Simulation summary

β-TiBr3 (P63/mcm) by rVV10 => cell volume per atom 27.9 A^3/atom [experiment: TiBr3 (R-3): volume = 28.21 Å³/atom (diffraction)]
Ba4Pt (Pm-3m, #221) by SG4 => cell volume per atom 48.8 A^3/atom
Cu3N (P6322, #182) by DFT-LDA => cell volume per atom 10.3 A^3/atom [experiment: Cu3N (Pm-3m): volume = 13.87 Å³/atom (diffraction)]
Ge5Si2C (Cmm2), at 8 GPa by PET-OMat-S (machine-learned potential) => cell volume per atom 17.9 A^3/atom